DFT results

- Nb3Al5 (Fmm2): DFT (PBEsol) electron-phonon resistivity at 300 K 123.6 μΩ·cm
- cubic CaSiO3 perovskite (Pm-3m), +2% uniaxial strain along [001], other dimensions held: rigid-ion Morse (force field) energy relative to the unstrained structure 3.428 meV/atom, tension-positive uniaxial stress 5.517 GPa
- LiZnAsO4 (I-4): HSE06 hybrid DFT mass density 3.855 g/cm3, avg. NN distance rNN 1.774 Å, lattice parameter a 4.819 Å, cell parameter along the c axis 7.836 Å
- Rb2VF4 (I4/mmm), -1% biaxial strain in the (001) plane: DFT (PBEsol) atomic volume 16.5 Å^3/atom
- KSnAlF6 (P1): r2SCAN meta-GGA (remark: doubtful: this method may have relaxed the cell to another structure than the given one; without LO-TO splitting) ω_max(Γ) 639 cm⁻¹
- Co2AgAl3 (P4/mmm): HSE06 hybrid DFT (remark: doubtful: it includes the strain energy of another functional's geometry) heat of formation -0.30 eV atom⁻¹
- Pb3CdTe4 (Pmmm), +2% (001) biaxial strain: PET-OMAD-S (machine-learned potential) (remark: without LO-TO splitting) ω_max(Γ) 115 cm⁻¹
- BaSrTe2 (P4/mmm), +1% [001] uniaxial strain: r2SCAN meta-GGA energy relative to the unstrained structure 0.859 meV/atom, tension-positive uniaxial stress 0.701 GPa
- w-boron monoarsenide, -4.5% [0001] uniaxial strain: HSE06 hybrid DFT calculated smallest direct gap 2.487 eV; vs experiment: unstrained BAs (zinc blende, F-43m): smallest direct gap 4.12 eV (300 K, spectroscopic ellipsometry)
- strontium hexafluorogermanate (Fm-3m), +2.4% (111) biaxial strain: DFT (PBEsol) static dielectric constant κ 4.7
- Hg4S3Te (R3m): r2SCAN meta-GGA mass density 7.538 g/cm3, avg. NN distance rNN 2.593 Å, lattice parameter a 4.300 Å, cell parameter along the c axis 42.35 Å, ⟨d⟩ from the Hg site to its 4 NNs 2.643 Å
- Al6PAs5 (P-4m2): DFT (PBEsol) elastic stiffness c13 56.38 GPa, elastic stiffness c33 110.5 GPa, elastic stiffness c44 52.44 GPa, ν_VRH 0.271, empirically predicted hardness HV 6.104 GPa, polycrystalline longitudinal sound velocity 6.067 km s⁻¹